Computed values

Calculations on SiO2 (#12) with r2SCAN yield a bulk modulus B0 of 257 GPa. Experiment gives SiO2 (P42/mnm) a bulk modulus of 300 GPa (polycrystal, ultrasonic velocities and Archimedes density).

With PET-OMat-S (machine-learned potential), we obtain for Au4InSb3 (Cm) a bulk modulus B0 of 74 GPa.

Calculations on MgAl2GeO6 (#15) with MACE-MPA-0 (machine-learned potential) yield a bulk modulus B0 of 99 GPa.

With HSE06, we obtain for La4PdPSe2 (#10) a bulk modulus B0 of 69 GPa.

Calculations on Ag3TeSe3F (#160) with SevenNet-0 (machine-learned potential) yield a bulk modulus B0 of 31 GPa.

With MEAM (force field), we obtain for CrFeCo2 (#119) a bulk modulus B0 of 200 GPa.

Calculations on CdInPSe (R3m) with PBEsol yield a bulk modulus B0 of 59 GPa.

Calculations on Hf4CuZn (#124) with PET-OMat-S (machine-learned potential) yield a bulk modulus B0 of 106 GPa.

Calculations on In2AlGaS4 (#5) with PET-OMat-S (machine-learned potential) yield a bulk modulus B0 of 15 GPa.

With PET-MAD-S 1.6 (machine-learned potential), we obtain for BaLa2Pt (#166) a bulk modulus B0 of 20 GPa.

With MACE-MPA-0 (machine-learned potential), we obtain for BaSn2O3 (#63) a bulk modulus B0 of 34 GPa.

With PBEsol, we obtain for Mg2RhNiSb2 (#72) a bulk modulus B0 of 85 GPa.

Calculations on LaPbO2Cl (P21/m) with PBEsol yield a bulk modulus B0 of 39 GPa.

Calculations on KHfO3 (#12) with HSE06 yield a bulk modulus B0 of 112 GPa.

With r2SCAN, we obtain for Ga5Sb2AsSe3 (#25) a bulk modulus B0 of 40 GPa.

Calculations on Zn3Ga2Ge3N8 (P-4) with PET-OMat-S (machine-learned potential) yield a bulk modulus B0 of 158 GPa.

With SevenNet-0 (machine-learned potential), we obtain for InAl8 (#139) a bulk modulus B0 of 61 GPa.

With PET-OMat-S (machine-learned potential), we obtain for Zr2CoRh2Ni3 (#22) a bulk modulus B0 of 178 GPa.

Calculations on KSrBi (P63/mmc) with PBEsol yield a bulk modulus B0 of 24 GPa.

With SG4, we obtain for SnGe3STe3 (#6) a bulk modulus B0 of 45 GPa.

With PBEsol, we obtain for BaSr3Se3Te (Pmmm) a bulk modulus B0 of 41 GPa.

With r2SCAN, we obtain for Nb2MoSi2 (P4/mbm) a bulk modulus B0 of 216 GPa.

With HISS, we obtain for NaSr2Pb2B3N6 (#69) a bulk modulus B0 of 84 GPa.

Calculations on NbPd (#123) with PBEsol yield a bulk modulus B0 of 215 GPa.

With PET-OMat-S (machine-learned potential), we obtain for Na4AgI5 (#166) a bulk modulus B0 of 17 GPa.

With r2SCAN, we obtain for Co4Pd (#166) a bulk modulus B0 of 201 GPa.

Calculations on Ta4Mo (#166) with EAM (force field) yield a bulk modulus B0 of 203 GPa.

With PBEsol, we obtain for AgHg2TlS4 (#121) a bulk modulus B0 of 59 GPa.

Calculations on TiNb2Si6 (#21) with PBEsol yield a bulk modulus B0 of 177 GPa.

With PET-OMat-S (machine-learned potential), we obtain for CuAuInAlTe4 (#82) a bulk modulus B0 of 45 GPa.

Calculations on Co3PtNi2 (#156) with PBEsol yield a bulk modulus B0 of 238 GPa.

Calculations on Ba2AuSe (#63) with PET-OMAD-S (machine-learned potential) yield a bulk modulus B0 of 31 GPa.